Simulation summary

cubic yttrium oxide fluoride (F-43m); optB88-vdW; atomic volume: 13.2 Å^3/atom; vs observed: YOF (R-3m): volume 13.10 Å³/atom (diffraction)
PtTa7 (I4/mmm), -1% uniaxial strain along [100]; GGA-PBEsol; atomic volume: 17.1 Å^3/atom
3R-indium(II) selenide, -3% uniaxial strain along [1-100]; r2SCAN+D3(BJ); atomic volume: 29.2 Å^3/atom
ZnTi2Si (P4/mmm); GGA-PBEsol (remark: without LO-TO splitting); highest-frequency Γ mode without LO–TO splitting: 378 cm⁻¹
alpha-perfluoromethane, at 1 GPa; HSE06+D3; avg. NN distance rNN: 1.324 Å; minimum first-shell coordination distance d_min of F: 1.324 Å; longest F bond length in the first coordination shell: 1.325 Å
Cr3VB8 (P6/mmm); GGA-PBEsol; bulk modulus B0: 273 GPa
Sn4NiCo (R-3m); HSE12s; near-Fermi-level density of states (DOS, window half-width ≈ 0.2 eV): 0.255 states/eV per atom; polycrystalline shear modulus in the Voigt-Reuss-Hill approximation: 37.34 GPa; isotropic Young's modulus in the Voigt–Reuss–Hill (VRH) scheme: 99.76 GPa; elastic stiffness c11: 154.4 GPa; elastic stiffness c12: 74.79 GPa; elastic stiffness c13: 83.98 GPa
LaBrI2 (P21/m); DD-RSH-CAM+SOC; calculated band gap: 3.78 eV